First-principles data

Crystal & Symmetry & Case & Theory & Remark & Highest Γ-point phonon frequency [cm^-1] & observed \\
\hline
gamma-CuBr & F-43m & +2% uniaxial strain along [111], other dimensions held & PET-OMAD-S (machine-learned potential) & without LO-TO splitting & 136 & unstrained CuBr (F-43m): highest zone-centre phonon 138 cm⁻¹ (single crystal, 80 K, Raman) \\
CuSbPBr & P3m1 & - & PBE+D3(BJ) & without LO-TO splitting & 301 & - \\
InSbSeTe₂ & - & two-dimensional crystal, strained +6% along both in-plane axes & PET-MAD-S 1.6+D3(BJ) (machine-learned potential) & without LO-TO splitting & 161 & - \\
B2NP & P3m1 & - & r2SCAN & without LO-TO splitting & 970 & - \\
BaSrTi2O6 & P4/mmm & - & PBEsol & without LO-TO splitting & 717 & - \\
Mg2ZnO3 & I4/mmm & +1.6% uniaxial strain along [100], other dimensions held & rigid-ion Morse (force field) & without LO-TO splitting & 646 & - \\
zinc-blende aluminium phosphide & F-43m & +1.6% biaxial strain in (001), no Poisson relaxation & PBE & without LO-TO splitting & 412 & unstrained AlP (F-43m): zone-centre TO phonon 54.6 meV (300 K) \\
KO₄I & I4₁/a & - & PBE & without LO-TO splitting & 809 & - \\